Simulation summary

Within hybrid DFT (HSE06), HgK2SiS4 in I-42m is found to have a ΔEf of -0.9 eV per atom.
Within PET-OMat-S (machine-learned potential), BiCo4Mn4Sb3 in P-43m is found to have a ΔEf of 0.0 eV per atom.
Within hybrid DFT (HSE06), AgNi6Sb in P-6m2 (at the lattice parameters of Ni6InSb) is found to have a D(E) averaged from about 0.2 eV below to about 0.2 eV above EF of 0.199 states/eV per atom, a spin polarization near the Fermi level of -4.38 % and a maximum spin magnetic moment on a single atom of 0.820 Bohr magnetons.
AlB3P2As2 in P3m1 ((0001)-plane biaxial strain: +1%) was studied in DFT (r2SCAN), where its mean atomic volume equals 15 Å³/atom.
Within hybrid DFT (HSE06), Ru2Nb2TiN5 in P3m1 (remark: doubtful: it includes the strain energy of another functional's geometry) is found to have a ΔEf of -0.3 eV per atom.
RuCu3Al4 in P4/mmm was studied in MACE-MPA-0 (machine-learned potential), where its mean atomic volume equals 13 Å³/atom.
CuSrGe3 in I4mm was studied in DFT (LDA), where its ΔEf equals -0.4 eV per atom.
Within SCAN+rVV10, K2H2S in C2/c is found to have a mean atomic volume of 20 Å³/atom.
BiSr2SbO6 in R-3 was studied in hybrid DFT (HSE06), where its ΔEf equals -2.0 eV per atom.
Within PET-MAD-S 1.6 (machine-learned potential), PdKCsCl4 in Pmmm is found to have a mean atomic volume of 33 Å³/atom.
Within MS2, Al2Pt2La in P4/mmm is found to have a D(E) averaged from about 0.2 eV below to about 0.2 eV above EF of 0.609 states/eV per atom.
Lu2CuAl3 in Cm was studied in DFT (LDA), where its D(E) averaged from about 0.2 eV below to about 0.2 eV above EF equals 0.625 states/eV per atom.
Within RPA@r²SCAN, silicon monotelluride in F-43m is found to have a ΔEf of 0.7 eV per atom.
WTi in Imma was studied in hybrid DFT (HSE06), where its D(E) averaged from about 0.2 eV below to about 0.2 eV above EF equals 0.821 states/eV per atom and its mean Fermi velocity ⟨vF⟩ equals 4.142 10⁵ m/s.
Within SevenNet-l3i5 (machine-learned potential), AlZn4Ag2Si in P-6m2 (remark: without LO-TO splitting) is found to have a maximum zone-center phonon frequency (no LO-TO splitting) of 295 1/cm.
VMnInBr6 in P312 was studied in DFT (r2SCAN), where its D(E) averaged from about 0.2 eV below to about 0.2 eV above EF equals 0.394 states/eV per atom, its spin polarization near the Fermi level equals 84.45 % and its maximum spin magnetic moment on a single atom equals 4.540 Bohr magnetons.
Within DFT-PBEsol, AgPt2Pd2Ca in Imm2 is found to have a mean atomic volume of 17 Å³/atom.
In the lab, SrIn2O4 (orthorhombic, Pnma) shows a band gap of 3.67 eV (powder, diffuse reflectance). Within DD-RSH-CAM, SrIn2O4 in C2 is found to have a computed bandgap of 3.9 eV.
Within DFT-PBEsol, GaNb2P in R-3m is found to have an elastic stiffness coefficient c13 of 118.7 GPa, an elastic stiffness coefficient c33 of 190.5 GPa, an elastic stiffness coefficient c44 of 89.20 GPa, a direction-averaged ωp of 4.582 eV, a free-carrier plasma energy in the ab plane of 4.469 eV and an ωp ∥ c of 4.798 eV.
Mg2La2Pd in I4/mmm (-1.5% biaxial strain in the (001) plane) was studied in HSEsol, where its mean atomic volume equals 26 Å³/atom.
MoW3S3Se5 in P3m1 ((0001)-plane biaxial strain: -1%) was studied in PET-OMAD-S+D3(BJ) (machine-learned potential) (remark: without LO-TO splitting), where its maximum zone-center phonon frequency (no LO-TO splitting) equals 425 1/cm.
Within DFT-PBEsol, CaSr2F6 in Immm is found to have a bulk modulus K of 77 GPa.
Rh6CuNiAl4 in I4/mmm (-0.75% biaxial strain in the (100) plane) was studied in DFT-PBEsol, where its mean atomic volume equals 13 Å³/atom.
Within DFT (r2SCAN), Cd3Hg2MgS3Te3 in P31m is found to have a harmonic average of the effective mass of holes over crystal directions of 0.220 m_e, a highest Gamma-point phonon wavenumber of the calculated cell of 358.4 1/cm and a mixing enthalpy with respect to P3m1 MgCdSTe and P3m1 HgCdSTe of -0.080 meV/atom.